First-principles data

Q: What does revPBE give for CoAu2Cu [C2/m] (under an applied pressure of 3 GPa)?
A: The net magnetic moment is 0.43 μB per atom.

Q: What does GGA-PBE give for NbV3O8 [C222]?
A: The net magnetic moment is 0.33 μB per atom.

Q: What does GGA-PBE give for a 2D form of TaVS2Se2?
A: The net magnetic moment is 0.23 μB per atom.

Q: What does optB86b-vdW give for IrRhCo2 [Cm] (-1% uniaxial deformation along [010])?
A: The net magnetic moment is 0.52 μB per atom.

Q: What does GGA-PBEsol give for NiAl2O4 [Fd-3m]?
A: The net magnetic moment is 0.29 μB per atom.

Task: estimate the GGA-PBEsol result for Ga2MnSi [Fm-3m] (in the unit cell of Ni2MnSi).
Answer: net magnetic moment 0.08 μB per atom

Q: What does PBE+D3(BJ) give for VPtSSe3 [P3m1] (+1.6% biaxial strain in the (0001) plane)?
A: The net magnetic moment is 0.20 μB per atom.

Task: estimate the r²SCAN result for Cu2F3 [R-3c] (in the unit cell of Ag2F3).
Answer: net magnetic moment 0.20 μB per atom

Task: estimate the LDA result for Ta2NbCrV2C4 [Pm].
Answer: net magnetic moment 0.00 μB per atom

Q: What does WC give for TiTe [F-43m]?
A: The net magnetic moment is 0.99 μB per atom.

Task: estimate the r²SCAN+D3(BJ) result for MnC2O6 [P2_1/c] (biaxial ε_∥ = +2.4%, (001) plane).
Answer: net magnetic moment 0.33 μB per atom

Q: What does AM05 give for γ-Fe2SiO4 [Fd-3m]?
A: The net magnetic moment is 1.14 μB per atom.

Q: What does PBE+U give for MgNi3Si2O8 [P-3m1]?
A: The net magnetic moment is 0.00 μB per atom.

Task: estimate the GGA-PBEsol result for AgCrO2 [C2/m] (-1% biaxial strain in the (100) plane).
Answer: net magnetic moment 0.00 μB per atom

Q: What does HSE give for TiNbO4 [P-4m2]?
A: The net magnetic moment is 0.17 μB per atom.

Task: estimate the GGA-PBE result for Fe4Co3Ni [Im-3m] (-1% uniaxial deformation along [111]).
Answer: net magnetic moment 2.10 μB per atom

Q: What does r²SCAN give for Ti3VO8 [Cm] (biaxial ε_∥ = +1%, (001) plane)?
A: The net magnetic moment is 0.08 μB per atom.

Q: What does PBE+U give for Gd2Ti6Fe8Ge3 [R-3m]?
A: The net magnetic moment is 0.52 μB per atom.

Task: estimate the WC result for a 2D form of CuCl2 (uniaxial ΔL/L_0 = -1.5% along the in-plane direction orthogonal to a shortest lattice vector) (remark: doubtful).
Answer: net magnetic moment 0.04 μB per atom

Task: estimate the RPBE+D3 result for Cu2CdSnO4 [P-3m1] (under an applied pressure of 20 GPa).
Answer: net magnetic moment 0.00 μB per atom

Task: estimate the GGA-PBE result for CsMn2P2 [I4/mmm] (biaxial ε_∥ = -2.25%, (110) plane).
Answer: net magnetic moment 0.73 μB per atom

Q: What does AM05 give for CoFePdNi5 [P4/mmm]?
A: The net magnetic moment is 1.03 μB per atom.

Task: estimate the WC result for GdIr3 [Pm-3m].
Answer: net magnetic moment 1.70 μB per atom

Task: estimate the GGA-PBEsol result for MnNiSb [F-43m] (in the unit cell of MnPtSb).
Answer: net magnetic moment 1.37 μB per atom
Experiment gives unstrained MnNiSb (F-43m) a saturation moment per atom of 1.34 μB (polycrystal, 5 K, SQUID magnetometry).

Task: estimate the PBE+U result for L21 TmAg2In.
Answer: net magnetic moment 0.35 μB per atom

Q: What does LAK give for Ru6GeSn [R-3m]?
A: The net magnetic moment is 0.48 μB per atom.

Task: estimate the HSE result for Mg3MnZn2O6 [P3m1] (P3m1 order with 25% unlike pairs) (remark: not the ground state).
Answer: net magnetic moment 0.42 μB per atom

Q: What does r²SCAN give for MnVN2Br2 [P-6m2] (+1.5% biaxial strain in the (0001) plane)?
A: The net magnetic moment is 0.99 μB per atom.

Task: estimate the HSE result for a 2D form of CdFePBr (remark: not the ground state).
Answer: net magnetic moment 0.79 μB per atom

Q: What does GGA-PBEsol give for RuCo2MnNi4 [P-4m2]?
A: The net magnetic moment is 1.00 μB per atom.

Task: estimate the WC result for Sr2MgReO6 [Fm-3m].
Answer: net magnetic moment 0.09 μB per atom

Task: estimate the r²SCAN result for Ni [Fm-3m].
Answer: net magnetic moment 0.69 μB per atom
Measurements on it find a saturation moment per atom of 0.616 μB (near 0 K).